Simulation summary

[SevenNet-l3i5 (machine-learned potential)] LaYFe₂O₆ [P3̄m1, no. 164] (remark: not the ground state): min. optical phonon freq. at Γ (imag. as negative) = 81.83 1/cm
[GGA-PBEsol] Ag₃Cu₃Sn₂ [Pm, no. 6], under biaxial strain of -3% in the (001) plane: unit cell dimension a = 4.705 Å, lattice parameter b = 4.355 Å, lattice constant c = 6.193 Å, volumetric mass density = 9.838 g cm⁻³, average nearest-neighbour interatomic distance = 2.694 Å, d_min(Cu–first shell) = 2.661 Å
[GGA-PBEsol] ordered Na₀.₅Li₀.₅Te [P6₃/mmc, no. 194], pressurized to 1.5 GPa (remark: without LO-TO splitting): highest Γ-point phonon frequency = 211 1/cm
[GGA-PBE] C40 WSi₂: GH = 147.7 GPa, polycrystalline Young's modulus (Hill) = 362.2 GPa, c11 = 423.1 GPa, c12 = 78.69 GPa, c13 = 142.6 GPa, c33 = 412.1 GPa; vs measured: WSi2 (I4/mmm): shear modulus 204 GPa, Young's modulus 467.9 GPa
[r²SCAN] Pd₃In₂MnO₈ [P1̄, no. 2]: net spin moment = 0.26 Bohr magnetons per atom
[GGA-PBE] RuCu₂Al [F4̄3m, no. 216]: compression modulus = 167 GPa
[vdW-DF-C09] SiGeC2 [P-6m2], -2.25% biaxial strain in the (10-10) plane: volume = 14.2 Å3/atom
[PET-OMat-S (machine-learned potential)] ordered MgS₀.₂₅Se₀.₂₅Te₀.₅ [P4̄2m, no. 111] (remark: without LO-TO splitting): highest Γ-point phonon frequency = 294 1/cm
[SevenNet-0 (machine-learned potential)] CuGeAl2S5 [P3m1] (remark: doubtful: it includes the strain energy of another functional's geometry): formation energy from the elements = -0.56 eV per atom
[PET-MAD-S 1.6 (machine-learned potential)] PbHgSSe [Pmm2]: formation energy from the elements = -0.36 eV per atom
[revPBE+D3(BJ)] LiCdSn [P63/mmc], on the lattice of LiMgSn (remark: doubtful): electronic density of states near the Fermi level (within about 0.2 eV) = 0.431 states/eV per atom
[GGA-PBE] MnFeTi₄O₈ [F4̄3m, no. 216]: net spin moment = 0.42 Bohr magnetons per atom
[LDA] hexagonal close-packed Ta: volume = 17.8 Å3/atom; vs measured: Ta (P-421m): volume 18.41 Å³/atom (diffraction)
[vdW-DF-cx] PbCdO₂ [Pmma, no. 51] (remark: doubtful: it relaxed to a cell whose proportions differ from the given one's by over 8%): electronic density of states near the Fermi level (within about 0.2 eV) = 0.093 states/eV per atom, GH = 26.61 GPa, polycrystalline Young's modulus (Hill) = 73.62 GPa, polycrystalline Poisson's ratio ν (Hill average) = 0.383, isotropic aggregate VP = 3.869 km/s, shear sound speed (polycrystalline) = 1.683 km/s
[r²SCAN] Hf2Si2SO7 [Cm]: volume = 12.1 Å3/atom
[PET-OMat-S+D3(BJ) (machine-learned potential)] PSe [P3̄m1, no. 164], +2.25% strain applied along the [112̄0] axis: volume = 19.6 Å3/atom
[PET-OMat-S (machine-learned potential)] In₂PtBi₂ [C2/c, no. 15], under biaxial strain of +3.6% in the (001) plane: elastic strain energy = 13.49 meV per atom, average in-plane stress (tensile positive) = 2.172 GPa
[WC] cubic SrZrO₃ [Pm3̄m, no. 221], pressurized to 7.5 GPa: CBM effective mass = 0.48 m0
[LDA] ordered Hf₀.₅Ti₀.₅GeSi [C2, no. 5]: electronic density of states near the Fermi level (within about 0.2 eV) = 0.355 states/eV per atom
[GGA-PBE] SiO2 [P6222], +1.6% biaxial strain in the (10-10) plane, other dimensions held: CBM effective mass = 0.51 m0; vs measured: SiO2 (amorphous): electron mass 0.5 m_e (film, tunnelling effective mass, thermally grown thin oxide, Fowler-Nordheim tunnelling)
[HSE] Cr₂CN [P4/mmm, no. 123]: net spin moment = 0.00 Bohr magnetons per atom
[r²SCAN] HfNb₂CN₂ [P3m1, no. 156], sheared by +2.25% between the [11̄00] and [0001] axes: average nearest-neighbour interatomic distance = 2.204 Å, d_min(C–first shell) = 2.210 Å, maximum first-shell bond length around carbon = 2.263 Å
[LDA] TiS₂ [Pca2₁, no. 29] (remark: doubtful: the gap is so narrow that the bands may be inverted): CBM effective mass = 1.06 m0; vs measured: TiS2 (C6, P-3m1): electron mass 1.5 m_e (single crystal, 9e+20 carriers per cm³, 298 K, n-type, Ti-rich)
[PET-MAD-S 1.6 (machine-learned potential)] PtMoSi [P-62m], at 3 GPa: volume = 14.4 Å3/atom
[PBE+D3(BJ)] AgAlS₂ [P3m1, no. 156], +1% strain applied along the [11̄00] axis: CBM effective mass = 0.20 m0
[GGA-PBE] GeF₂ [P4₂/mnm, no. 136] (remark: doubtful: it includes the strain energy of another functional's geometry): relative energy vs. the Pnma polymorph = 94.63 meV per atom
[HSE06@PBE] Al2SeS, sheet (remark: doubtful): ionization energy = 6.60 eV
[r²SCAN] calcite LuBO₃ [R3̄c, no. 167], under biaxial strain of +2% in the (0001) plane: volume = 11.5 Å3/atom; vs measured: unstrained LuBO3 (R-3c): volume 11.31 Å³/atom (diffraction)
[GGA-PBE] TaZrN [P4/nmm, no. 129]: electronic density of states near the Fermi level (within about 0.2 eV) = 0.674 states/eV per atom
[rigid-ion Morse (force field)] ordered Sn₀.₂₅Ge₀.₅Si₀.₂₅O₂ [P2/m, no. 10]: GH = 133.9 GPa, polycrystalline Young's modulus (Hill) = 344.9 GPa, polycrystalline Poisson's ratio ν (Hill average) = 0.288, isotropic aggregate VP = 8.676 km/s, shear sound speed (polycrystalline) = 4.735 km/s, θD from the mean sound velocity = 736.4 K
[GGA-PBE] fluorite-type CoSi₂, -0.5% strain applied along the [111] axis: electronic density of states near the Fermi level (within about 0.2 eV) = 0.349 states/eV per atom, mean carrier speed at the Fermi energy = 7.393 10⁵ m/s, elastic strain energy = 0.240 meV per atom, applied uniaxial stress (σ > 0 for tension) = -1.203 GPa
[RPBE] CsCl-type LaMg: electronic density of states near the Fermi level (within about 0.2 eV) = 1.060 states/eV per atom, mean carrier speed at the Fermi energy = 3.451 10⁵ m/s